Computed values

At the r2SCAN meta-GGA level, GaIn2P2As (Cm, No. 8) shows a volume of 24.6 Å³/atom.
At the HSE06 hybrid DFT level, AlInSbBi (Pmm2) shows a volume of 33.5 Å³/atom.
Experimentally, CdP2O6 (C2/c) has a volume of 13.41 Å³/atom (296 K, diffraction). According to r2SCAN+D4, CdP2O6 (P-31m, No. 162) has a volume of 9.6 Å³/atom.
At the r2SCAN+SOC level, ScZr4 (I4/m) shows a volume of 23.4 Å³/atom.